First-principles data

With DFT (r2SCAN), we obtain for PdTe2 in P-3m1 an electron phonon coupling lambda of 0.56, a three lowest branches share of lambda of 55 %, a superconducting temperature of 1.2 K, a superconducting temperature anisotropic of 1.5 K, a superconducting temperature by McMillan's formula of 1.4 K and a superconducting temperature by Allen and Dynes formula of 1.4 K. When it is measured, the electron–phonon coupling constant is 0.59 (polycrystal, by McMillan's formula, McMillan formula with mu* = 0.13) and the superconducting temperature is 1.69 K (C6).